wurtzite zinc(II) sulfide
functional: GGA-PBEsol
calculated band gap: 2.2 eV
observed: band gap = 3.91 eV (2H, 2 K, gap at Gamma)

MoPt2Ge3 (Pmc21)
functional: WC
calculated band gap: 0.0 eV

potassium dithiomolybdate(001) (No. 15), 12.3 Å film
functional: vdW-DF2
remark: doubtful: it includes the strain energy of another functional's geometry
γ_surf: 0.2 J/m^2

ordered Na2AlScTe1.5Se2.5 (No. 8)
functional: HSE
density ρ: 4.297 g cm⁻³
average nearest-neighbor distance: 2.765 angstrom
lattice parameter a: 13.83 angstrom
b: 7.891 angstrom
lattice parameter c: 8.473 angstrom
lattice angle β of the conventional cell: 122.1 °

Cu3NiPt2(001) (No. 141), 16.5 Å film
functional: HSE
remark: doubtful: it includes the strain energy of another functional's geometry
γ_surf: 1.7 J/m^2

Sn2VSe6 (No. 162)
functional: rev-vdW-DF2
atomic volume: 24 Å³ per atom

Ag7Au2 (No. 189), platinum on the silver site (Pt_Ag) (11-fold site), 1 in 21
functional: optB88-vdW
DOS near E_F (about ±0.4 eV): 0.284 states/eV per atom

PbSnSSe (R3m)
functional: MS1
remark: doubtful: it includes the strain energy of another functional's geometry
formation energy: -0.4 eV/atom

TaAgS2 (P63/mmc), (10-10) surface, 5.7 Å film
functional: HSE
remark: doubtful: it includes the strain energy of another functional's geometry
γ_surf: 1.1 J/m^2

PdPt3Zr2Si4 (No. 115), neutral palladium vacancy (V_Pd), 40-atom cell
functional: r²SCAN
remark: doubtful: the average over energy may be far from the value at the Fermi level itself, and can even change the other way
DOS near E_F (about ±0.4 eV): 0.334 states/eV per atom

Pt2Co3Fe2 (No. 12)
functional: AM05
net magnetic moment μ: 1.6 μB/atom

Ti2MgC (No. 166), nitrogen on the carbon site (N_C), 1 in 7
functional: PET-OMat-S (machine-learned potential)
substitution energy: -1.9 eV

double perovskite BiLuSr2O6, yttrium on the lutetium site (Y_Lu), 1 in 4
functional: HSE
calculated largest E_g near the Fermi energy: 3.644 eV
calculated ε(lowest unoccupied) − ε(highest occupied): 3.644 eV

SrMg4 (I4/m), (001) surface, 10.6 Å film
functional: HISS
remark: doubtful: it includes the strain energy of another functional's geometry
γ_surf: 0.6 J/m^2

TaHfSi(001) (No. 139), 14.5 Å film
functional: HSE
DOS near E_F (about ±0.2 eV): 0.361 states/eV per atom

ZrIn6 (Fm-3m)
functional: WC
DOS near E_F (about ±0.4 eV): 0.548 states/eV per atom

tungsten mononitride (No. 109)
functional: HISS
calculated band gap: 0.0 eV

ordered TiW0.5Mo0.5S4 (No. 44), neutral tungsten antisite on the titanium site (W_Ti), 24-atom cell
functional: r2SCAN+D3(BJ)
average outward breathing displacement of the defect's nearest neighbours: -0.019 angstrom
displacement d_max of the most displaced host atom: 0.028 angstrom

ordered ZrTe1.25S0.75 (No. 8)
functional: HSE06+D3(BJ)
remark: doubtful: it includes the strain energy of another functional's geometry
formation energy referenced to the P63mc phases of ZrTe2 and ZrS2: 18.70 meV per atom

ordered Cd0.5Hg0.5Se0.25Te0.75 (No. 115)
functional: MACE-MPA-0 (machine-learned potential)
G_VRH: 13.23 GPa
Young's modulus E in the Hill approximation: 35.29 GPa
elastic constant C11: 57.81 GPa
elastic constant C12: 18.40 GPa
elastic constant C13: 30.06 GPa
elastic constant C33: 44.88 GPa

CuAgSr (No. 119)
functional: HSE
DOS near E_F (about ±0.4 eV): 0.362 states/eV per atom

RuCu2Al3 (P4/mmm)
functional: optB88-vdW
remark: doubtful
DOS near E_F (about ±0.4 eV): 0.224 states/eV per atom

Zr4GeP2 (No. 11), neutral zirconium vacancy (V_Zr) (next to 2 Ge and 2 P), 28-atom cell
functional: optB88-vdW
DOS near E_F (about ±0.4 eV): 0.567 states/eV per atom

hcp tin(11-20) (No. 194), 11.8 Å film
functional: vdW-DF2
calculated band gap: 0.0 eV
observed: bulk Sn (α): band gap = 0.0 eV (0 K, direct)

IrBa2O4 (No. 139)
functional: r²SCAN
lattice parameter a: 4.023 angstrom
lattice parameter c: 13.35 angstrom
observed: a = 4.03, c = 13.333 Å (K2NiF4-type layered perovskite, tetragonal)

Fe5AlSi4 (P4/mmm)
functional: GGA-PBEsol
lowest optical-branch frequency at the BZ center (negative for an imaginary mode): 90.86 cm⁻¹

Ba2SrRuO6 (I4/m), P substituting for O (6-fold site), 1 in 24
functional: GGA-PBEsol
remark: not the ground state
substitution energy: 5.3 eV

Cr5MgS8 (No. 119), neutral magnesium interstitial (Mg_i), 28-atom cell, from the pure elements
functional: GGA-PBEsol
formation energy: -0.9 eV

TiGeO4 (No. 18), antimony on the germanium site (Sb_Ge), 1 in 8
functional: HSE
remark: doubtful: the run may have ended in a false, metastable or unconverged electronic or spin state
substitution energy: 2.1 eV

Ga7Ca2Ge (No. 115), neutral gallium vacancy (V_Ga) (site 1 of 5), 30-atom cell
functional: HSE
DOS near E_F (about ±0.4 eV): 0.243 states/eV per atom

Nb4W3Mo4 (C2/m)
functional: GGA-PBEsol
lowest optical-branch frequency at the BZ center (negative for an imaginary mode): 66.26 cm⁻¹

Rh4TiMg3(11-20) (No. 166), 8.7 Å film
functional: PET-MAD-S 1.6 (machine-learned potential)
γ_surf: 2.0 J/m^2